CmO₂ (Fm3̄m), biaxial ε∥ = -0.5%, (111) plane
functional: PBEsol
unit cell dimension a: 5.346 Å
ρ: 12.13 g cm⁻³
⟨dNN⟩: 2.310 Å
smallest first-neighbor distance d_min of curium: 2.310 Å
longest Cm bond length in the first coordination shell: 2.330 Å
strain perpendicular to the (111) plane: 0.643 %

In4SeS (R-3m), at 1 GPa
functional: r2SCAN
unit cell dimension a: 3.972 Å
cell length c: 67.72 Å
ρ: 6.141 g cm⁻³
⟨dNN⟩: 2.852 Å
d_min(In–first shell): 2.758 Å
longest In bond length in the first coordination shell: 3.214 Å

V₅Al₄ (I4/mmm)
functional: r2SCAN
unit cell dimension a: 8.671 Å
cell length c: 3.376 Å
ρ: 4.745 g cm⁻³
⟨dNN⟩: 2.595 Å

MnCoZn2 (I4/mmm), at 3 GPa
functional: PBEsol
unit cell dimension a: 3.616 Å
cell length c: 7.343 Å
ρ: 8.460 g cm⁻³
⟨dNN⟩: 2.557 Å
d_min(Mn–first shell): 2.557 Å
longest Mn bond length in the first coordination shell: 2.577 Å

Ca₄MgCdP₂As₂ (Cm), biaxial ε∥ = -0.5%, (001) plane
functional: HSE06
unit cell dimension a: 15.96 Å
cell parameter along the b axis: 4.210 Å
cell length c: 7.317 Å
ρ: 3.437 g cm⁻³
⟨dNN⟩: 2.720 Å
d_min(P–first shell): 2.523 Å

3R-ScCuO₂
functional: HSE06
unit cell dimension a: 3.229 Å
cell length c: 17.11 Å
ρ: 4.532 g cm⁻³
⟨dNN⟩: 1.908 Å
d_min(O–first shell): 1.837 Å
longest O bond length in the first coordination shell: 1.837 Å
lab value: a = 3.22, c = 17.099 Å (delafossite)

Sc₂TiN₃ (Cmmm)
functional: r2SCAN
unit cell dimension a: 4.409 Å
cell parameter along the b axis: 13.19 Å
cell length c: 4.395 Å
ρ: 4.671 g cm⁻³
⟨dNN⟩: 2.168 Å

RbUO3Cl (P21/m), +1% uniaxial strain along [100]
functional: r2SCAN
unit cell dimension a: 7.476 Å
cell parameter along the b axis: 4.114 Å
cell length c: 8.604 Å
ρ: 5.279 g cm⁻³
⟨dNN⟩: 2.251 Å
d_min(Rb–first shell): 2.871 Å
lab value: RbUO3Cl (P21/m): a = 7.36, b = 4.113, c = 8.556 Å (single crystal, 296 K, single-crystal X-ray diffraction, on the paper's own axes)

tetragonal perovskite BaTiO₃, uniaxial strain ∥ [110]: +2.4%
functional: PBEsol
unit cell dimension a: 4.002 Å
cell length c: 3.987 Å
ρ: 6.064 g cm⁻³
⟨dNN⟩: 2.103 Å
mean lateral strain ε_lat: -0.728 %
lab value: unstrained BaTiO3 (P4mm): density = 5.9 g/cm³ (single crystal, given as specific gravity); unstrained BaTiO3 (tetragonal, P4mm): a = 3.98, c = 4.018 Å

Zr2FeNi9 (P4/mmm)
functional: r2SCAN
unit cell dimension a: 3.669 Å
cell length c: 10.85 Å
ρ: 8.710 g cm⁻³
⟨dNN⟩: 2.532 Å

Ni₃Pd₃InSn (Pm), biaxial ε∥ = +1%, (010) plane
functional: r2SCAN
unit cell dimension a: 5.545 Å
cell parameter along the b axis: 4.355 Å
cell length c: 5.569 Å
ρ: 10.36 g cm⁻³
⟨dNN⟩: 2.654 Å
d_min(In–first shell): 2.688 Å

KYO₂ (P6₃/mmc), under 10 GPa pressure
functional: HSE06
unit cell dimension a: 3.360 Å
cell length c: 11.94 Å
ρ: 4.554 g cm⁻³
⟨dNN⟩: 2.358 Å
mean bond length between the Y site and its 6 nearest neighbours: 2.253 Å

LaY₂Lu₃O₉ (Cm)
functional: HSE06
unit cell dimension a: 13.97 Å
cell parameter along the b axis: 3.487 Å
cell length c: 8.631 Å
ρ: 7.891 g cm⁻³
⟨dNN⟩: 2.234 Å
lattice parameter β (conventional cell): 99.37 °

Li₂YScTe₄ (P2/m)
functional: r2SCAN
unit cell dimension a: 7.380 Å
cell parameter along the b axis: 4.256 Å
cell length c: 7.434 Å
ρ: 4.957 g cm⁻³
⟨dNN⟩: 2.994 Å

HfNiGe₂ (Pmn2₁)
functional: r2SCAN
unit cell dimension a: 3.881 Å
cell parameter along the b axis: 6.069 Å
cell length c: 5.439 Å
ρ: 9.915 g cm⁻³
⟨dNN⟩: 2.465 Å
d_min(Ge–first shell): 2.384 Å

Y₂Ga₂Se (R3̄m), biaxial ε∥ = +3%, (0001) plane
functional: r2SCAN
unit cell dimension a: 4.233 Å
cell length c: 22.37 Å
ρ: 5.686 g cm⁻³
⟨dNN⟩: 2.795 Å
d_min(Ga–first shell): 2.519 Å
longest Ga bond length in the first coordination shell: 2.519 Å

CuFeCl₃I (P1)
functional: PBEsol
remark: not the ground state
unit cell dimension a: 5.580 Å
cell parameter along the b axis: 5.854 Å
cell length c: 6.364 Å
ρ: 3.485 g cm⁻³
⟨dNN⟩: 2.269 Å

ZrCoNiZn (F222), biaxial ε∥ = -3%, (110) plane
functional: r2SCAN
unit cell dimension a: 5.589 Å
cell parameter along the b axis: 6.030 Å
cell length c: 6.365 Å
ρ: 8.492 g cm⁻³
⟨dNN⟩: 2.599 Å
d_min(Co–first shell): 2.599 Å

In₆AsSb₅ (Pmm2)
functional: r2SCAN
unit cell dimension a: 4.585 Å
cell parameter along the b axis: 13.78 Å
cell length c: 6.469 Å
ρ: 5.577 g cm⁻³
⟨dNN⟩: 2.776 Å

C6H8N10O10 (P-1), -0.5% biaxial strain in the (001) plane
functional: HSE06+D3
unit cell dimension a: 6.675 Å
cell parameter along the b axis: 6.724 Å
cell length c: 8.202 Å
ρ: 1.845 g cm⁻³
⟨dNN⟩: 1.203 Å
d_min(H–first shell): 1.021 Å
lab value: C6H8N10O10 (P-1): a = 6.713, b = 6.77, c = 8.138 Å (173 K, X-ray diffraction, on the paper's own axes)

NaMgBiI6 (P312)
functional: PBEsol
unit cell dimension a: 7.545 Å
cell length c: 7.041 Å
ρ: 4.868 g cm⁻³
⟨dNN⟩: 2.959 Å

In₂Al₄As₃P₃ (P3m1)
functional: HSE06
unit cell dimension a: 4.037 Å
cell length c: 19.82 Å
ρ: 3.891 g cm⁻³
⟨dNN⟩: 2.422 Å
d_min(As–first shell): 2.439 Å
longest As bond length in the first coordination shell: 2.634 Å

LaMnPtGe2 (I-4m2), -3% biaxial strain in the (001) plane
functional: PBEsol
unit cell dimension a: 4.084 Å
cell length c: 10.87 Å
ρ: 9.788 g cm⁻³
⟨dNN⟩: 2.619 Å
d_min(Mn–first shell): 2.482 Å
longest Mn bond length in the first coordination shell: 2.482 Å

TaMoAsP (Imm2), uniaxial strain ∥ [100]: +0.75%
functional: r2SCAN
unit cell dimension a: 3.334 Å
cell parameter along the b axis: 3.367 Å
cell length c: 11.38 Å
ρ: 9.956 g cm⁻³
⟨dNN⟩: 2.510 Å
d_min(Ta–first shell): 2.528 Å